Relaxed structures from a DFT study of vanadium (V, which isn't a vacancy) on Cd's site in CdS (F-43m)

They can include metastable forms and reference structures, such as a clean host or a free molecule. Learned potentials proposed many of the starting structures, and made any amorphous part.

A periodic cell (Cd26S27V, charge +2, net moment 1 μB), relaxed in HSE06:
54
Lattice="-8.8163 0 8.8163 0 8.8163 8.8163 -8.8163 8.8163 0" pbc="T T T"
Cd -2.963 2.968 0.07
Cd -5.855 5.859 0.064
Cd -5.88 2.953 2.948
Cd -2.942 5.877 2.949
Cd -2.961 0.07 2.963
Cd -0.067 2.982 2.975
Cd -8.76 5.859 2.963
Cd -5.858 8.758 2.959
S -4.406 4.402 4.409
S -7.359 7.353 4.417
S -10.268 10.274 4.419
Cd -8.748 2.978 5.842
Cd -5.851 0.07 5.852
Cd -2.935 2.953 5.87
Cd -11.75 5.895 5.89
Cd -5.875 5.875 5.867
Cd -0.057 5.861 5.854
Cd -8.813 8.821 5.91
Cd -2.963 8.757 5.855
Cd -5.883 11.749 5.891
S -10.288 7.345 7.347
S -7.343 10.284 7.348
S -7.361 4.416 7.356
S -4.424 7.349 7.351
S -13.206 10.279 7.351
S -10.269 13.214 7.356
Cd -5.855 2.966 8.747
Cd -8.816 5.918 8.816
Cd -2.962 5.859 8.752
Cd -11.729 8.822 8.816
Cd -5.903 8.823 8.816
Cd -8.815 11.73 8.816
V -8.813 17.609 8.82
S -16.323 10.1 10.095
S -10.154 16.332 10.112
S -10.271 4.418 10.278
S -13.208 7.35 10.283
S -7.343 7.346 10.286
S -10.287 10.284 10.285
S -4.424 10.279 10.284
S -13.225 13.219 10.274
S -7.36 13.213 10.28
Cd -5.882 5.897 11.741
Cd -8.819 8.822 11.721
Cd -11.751 11.747 11.741
S -10.272 7.355 13.217
S -13.225 10.274 13.225
S -7.361 10.272 13.216
S -16.159 13.225 13.228
S -10.289 13.222 13.223
S -13.222 16.172 13.225
S -13.222 13.22 16.177
S -16.294 16.333 16.338
S -10.12 10.093 16.362

A periodic cell (Cd26S27V, charge +1, net moment 2 μB), relaxed in HSE06:
54
Lattice="-8.8163 0 8.8163 0 8.8163 8.8163 -8.8163 8.8163 0" pbc="T T T"
Cd -2.937 2.945 0.031
Cd -5.871 5.879 0.026
Cd -2.941 0.034 2.943
Cd -5.875 2.947 2.942
Cd -0.029 2.947 2.937
Cd -8.789 5.875 2.948
Cd -2.945 5.883 2.943
Cd -5.877 8.803 2.939
S -4.407 4.404 4.409
S -7.349 7.351 4.411
S -10.278 10.28 4.412
Cd -5.871 0.035 5.87
Cd -8.79 2.942 5.882
Cd -2.94 2.948 5.876
Cd -11.751 5.885 5.882
Cd -5.872 5.882 5.873
Cd -0.027 5.88 5.871
Cd -8.815 8.822 5.892
Cd -2.94 8.801 5.878
Cd -5.883 11.758 5.883
S -10.287 7.344 7.345
S -7.344 10.284 7.348
S -7.351 4.413 7.35
S -4.409 7.351 7.351
S -13.22 10.279 7.352
S -10.279 13.22 7.353
Cd -5.879 2.946 8.785
Cd -8.816 5.901 8.815
Cd -2.944 5.879 8.79
Cd -11.741 8.822 8.816
Cd -5.891 8.822 8.816
Cd -8.816 11.745 8.816
V -8.813 17.611 8.82
S -16.275 10.175 10.171
S -10.183 16.262 10.186
S -10.281 4.414 10.283
S -7.344 7.344 10.288
S -13.222 7.352 10.283
S -10.286 10.284 10.287
S -4.411 10.279 10.282
S -13.226 13.219 10.278
S -7.351 13.219 10.282
Cd -5.881 5.886 11.749
Cd -8.817 8.822 11.74
Cd -11.751 11.758 11.748
S -10.283 7.352 13.223
S -13.223 10.282 13.226
S -7.353 10.279 13.222
S -16.168 13.221 13.223
S -10.28 13.217 13.229
S -13.222 16.165 13.224
S -13.221 13.219 16.171
S -10.17 10.17 16.283
S -16.263 16.264 16.266

A periodic cell (Cd26S27V, net moment 3 μB), relaxed in HSE06:
54
Lattice="-8.8163 0 8.8163 0 8.8163 8.8163 -8.8163 8.8163 0" pbc="T T T"
Cd -5.875 2.936 2.94
Cd -8.812 5.914 2.912
Cd -2.927 5.856 2.932
Cd -11.733 8.811 2.92
Cd -5.859 8.797 2.959
S -4.406 4.395 4.41
S -7.339 7.332 4.426
S -10.28 10.276 4.41
Cd -11.758 5.887 5.876
Cd -5.884 5.856 5.889
Cd -8.813 8.818 5.88
Cd -2.962 8.801 5.853
Cd -11.754 11.755 5.878
S -4.417 7.335 7.344
S -7.345 10.283 7.347
S -10.284 13.22 7.348
S -7.355 4.373 7.357
S -10.281 7.338 7.351
S -13.223 10.276 7.352
V -8.824 0.085 8.81
Cd -14.722 5.916 8.822
Cd -8.816 5.872 8.816
Cd -2.908 5.917 8.817
Cd -11.752 8.818 8.819
Cd -5.879 8.819 8.813
Cd -14.693 11.74 8.837
Cd -8.815 11.762 8.816
S -10.208 16.241 10.217
S -10.274 4.373 10.278
S -13.207 7.333 10.294
S -7.349 7.34 10.282
S -16.168 10.208 10.283
S -10.285 10.283 10.287
S -4.405 10.275 10.283
S -13.213 13.238 10.276
S -7.344 13.216 10.29
Cd -11.753 11.77 11.749
Cd -5.876 5.886 11.755
Cd -8.819 8.819 11.751
Cd -17.612 11.742 11.759
S -10.287 7.335 13.215
S -13.227 10.295 13.223
S -7.349 10.275 13.226
S -16.171 13.24 13.237
S -10.28 13.241 13.21
S -13.224 16.17 13.224
Cd -8.815 5.918 14.725
Cd -8.834 11.75 14.683
Cd -14.698 11.771 14.697
Cd -14.714 17.628 14.714
S -10.291 10.228 16.157
S -13.238 13.242 16.172
S -16.232 16.243 16.242
Cd -11.764 11.75 17.614

A periodic cell (Cd26S27V, charge +3), relaxed in DD-RSH-CAM:
54
Lattice="-8.8163 0 8.8163 0 8.8163 8.8163 -8.8163 8.8163 0" pbc="T T T"
Cd -3.028 3.029 0.113
Cd -5.831 5.834 0.092
Cd -5.874 2.941 2.944
Cd -2.945 5.878 2.945
Cd -2.994 0.099 2.998
Cd -0.107 3.021 3.018
Cd -8.721 5.822 2.995
Cd -5.816 8.721 3.001
S -4.405 4.398 4.41
S -7.359 7.357 4.424
S -10.265 10.265 4.425
Cd -5.812 0.098 5.814
Cd -8.709 3.014 5.803
Cd -0.093 5.832 5.828
Cd -3.017 8.715 5.801
Cd -2.94 2.942 5.876
Cd -11.74 5.9 5.891
Cd -5.871 5.875 5.872
Cd -8.812 8.818 5.925
Cd -5.898 11.748 5.894
S -10.286 7.343 7.345
S -7.345 10.286 7.346
S -7.363 4.42 7.365
S -4.422 7.359 7.362
S -13.206 10.264 7.366
S -10.268 13.205 7.362
Cd -5.798 3.018 8.71
Cd -2.986 5.831 8.724
Cd -8.815 5.933 8.815
Cd -11.706 8.818 8.82
Cd -5.926 8.82 8.812
Cd -8.815 11.714 8.817
V -8.812 17.604 8.82
S -16.4 10.051 10.045
S -10.077 16.374 10.079
S -10.268 4.423 10.269
S -7.344 7.344 10.288
S -13.21 7.359 10.273
S -10.286 10.285 10.287
S -4.422 10.263 10.269
S -13.217 13.229 10.293
S -7.359 13.203 10.273
Cd -5.891 5.901 11.739
Cd -8.819 8.819 11.706
Cd -11.738 11.746 11.736
S -10.271 7.361 13.211
S -13.229 10.299 13.221
S -7.363 10.262 13.211
S -16.155 13.232 13.23
S -10.293 13.223 13.223
S -13.22 16.156 13.223
S -13.234 13.232 16.155
S -10.039 10.04 16.414
S -16.367 16.376 16.371

A periodic cell (Cd26S27V, charge +2, net moment 1 μB), relaxed in DD-RSH-CAM with forces of up to 0.11 eV/Å left:
54
Lattice="-8.8163 0 8.8163 0 8.8163 8.8163 -8.8163 8.8163 0" pbc="T T T"
Cd -2.963 2.966 0.071
Cd -5.854 5.859 0.066
Cd -5.88 2.952 2.947
Cd -2.941 5.876 2.949
Cd -2.96 0.071 2.961
Cd -0.064 2.976 2.97
Cd -8.762 5.862 2.96
Cd -5.859 8.758 2.958
S -4.406 4.403 4.409
S -7.359 7.353 4.416
S -10.267 10.274 4.418
Cd -8.752 2.973 5.847
Cd -5.852 0.07 5.854
Cd -2.935 2.952 5.87
Cd -11.75 5.893 5.89
Cd -5.876 5.874 5.868
Cd -0.055 5.865 5.858
Cd -8.813 8.821 5.91
Cd -2.962 8.757 5.856
Cd -5.883 11.749 5.89
S -10.288 7.345 7.346
S -4.424 7.35 7.35
S -7.342 10.284 7.348
S -7.361 4.415 7.356
S -13.206 10.279 7.351
S -10.268 13.215 7.356
Cd -5.855 2.965 8.746
Cd -8.816 5.917 8.816
Cd -2.963 5.859 8.75
Cd -11.729 8.821 8.816
Cd -5.903 8.823 8.816
Cd -8.815 11.73 8.816
V -8.813 17.612 8.82
S -16.322 10.095 10.087
S -10.151 16.338 10.101
S -10.271 4.417 10.278
S -7.343 7.346 10.287
S -13.208 7.351 10.284
S -10.288 10.285 10.285
S -4.424 10.279 10.284
S -13.225 13.22 10.273
S -7.361 13.214 10.28
Cd -5.882 5.895 11.741
Cd -8.819 8.822 11.722
Cd -11.751 11.747 11.742
S -10.272 7.356 13.218
S -13.225 10.273 13.225
S -7.362 10.273 13.216
S -16.162 13.225 13.228
S -10.286 13.222 13.223
S -13.222 16.173 13.225
S -13.222 13.22 16.177
S -16.296 16.339 16.349
S -10.122 10.089 16.369

A periodic cell (Cd26S27V, charge +1, net moment 2 μB), relaxed in DD-RSH-CAM with forces of up to 0.11 eV/Å left:
54
Lattice="-8.8163 0 8.8163 0 8.8163 8.8163 -8.8163 8.8163 0" pbc="T T T"
Cd -2.939 2.946 0.031
Cd -5.869 5.877 0.026
Cd -2.943 0.034 2.945
Cd -5.876 2.947 2.942
Cd -0.029 2.949 2.938
Cd -8.789 5.872 2.95
Cd -2.945 5.883 2.943
Cd -5.875 8.802 2.941
S -4.407 4.405 4.409
S -7.349 7.351 4.411
S -10.278 10.281 4.412
Cd -5.87 0.034 5.869
Cd -8.79 2.943 5.88
Cd -2.94 2.948 5.876
Cd -11.751 5.884 5.882
Cd -5.872 5.882 5.873
Cd -0.027 5.878 5.869
Cd -8.815 8.822 5.892
Cd -2.942 8.801 5.876
Cd -5.883 11.758 5.883
S -10.287 7.344 7.345
S -7.344 10.284 7.347
S -7.351 4.413 7.35
S -4.409 7.351 7.351
S -13.22 10.28 7.352
S -10.279 13.22 7.353
Cd -5.878 2.947 8.785
Cd -8.816 5.901 8.815
Cd -2.946 5.877 8.79
Cd -11.741 8.822 8.816
Cd -5.891 8.821 8.816
Cd -8.816 11.744 8.816
V -8.814 17.615 8.82
S -16.268 10.18 10.179
S -10.187 16.256 10.191
S -10.281 4.415 10.283
S -7.344 7.344 10.288
S -13.222 7.353 10.283
S -10.286 10.284 10.287
S -4.411 10.279 10.282
S -13.226 13.22 10.279
S -7.351 13.219 10.282
Cd -5.881 5.885 11.749
Cd -8.817 8.821 11.74
Cd -11.751 11.757 11.748
S -10.283 7.353 13.223
S -13.223 10.283 13.226
S -7.353 10.28 13.222
S -16.167 13.221 13.223
S -10.281 13.217 13.229
S -13.222 16.164 13.224
S -13.22 13.219 16.17
S -10.178 10.176 16.275
S -16.258 16.258 16.261

A periodic cell (Cd26S27V, net moment 3 μB), relaxed in DD-RSH-CAM with forces of up to 0.12 eV/Å left:
54
Lattice="-8.8163 0 8.8163 0 8.8163 8.8163 -8.8163 8.8163 0" pbc="T T T"
Cd -5.902 5.911 0.008
Cd -5.874 2.935 2.941
Cd -8.809 5.909 2.916
Cd -2.927 5.854 2.932
Cd -11.737 8.812 2.924
Cd -5.856 8.794 2.962
S -4.406 4.395 4.41
S -7.339 7.331 4.428
S -10.28 10.277 4.411
Cd -2.966 8.798 5.849
Cd -2.938 2.938 5.878
Cd -11.757 5.888 5.876
Cd -5.883 5.853 5.89
Cd -8.814 8.818 5.88
S -4.419 7.334 7.344
S -7.345 10.283 7.347
S -10.285 13.218 7.347
S -7.355 4.374 7.358
S -10.281 7.339 7.351
S -13.222 10.277 7.351
V -8.825 0.086 8.809
Cd -8.816 5.872 8.816
Cd -2.911 5.911 8.815
Cd -11.752 8.818 8.818
Cd -5.879 8.819 8.814
Cd -14.688 11.744 8.835
Cd -8.815 11.761 8.816
S -10.225 16.223 10.235
S -10.273 4.374 10.278
S -13.205 7.332 10.294
S -7.349 7.34 10.282
S -16.152 10.229 10.299
S -10.285 10.283 10.287
S -4.406 10.276 10.284
S -13.212 13.24 10.279
S -7.343 13.213 10.291
Cd -11.752 11.769 11.748
Cd -5.877 5.886 11.755
Cd -8.818 8.818 11.751
Cd -17.613 11.747 11.764
S -10.287 7.334 13.213
S -13.227 10.297 13.223
S -7.349 10.276 13.224
S -16.168 13.241 13.238
S -10.282 13.243 13.209
S -13.224 16.167 13.224
Cd -8.816 5.913 14.722
Cd -14.699 11.771 14.698
Cd -8.832 11.755 14.677
Cd -14.709 17.629 14.71
S -10.309 10.251 16.14
S -13.24 13.244 16.169
S -16.214 16.225 16.225
Cd -11.77 11.756 17.617
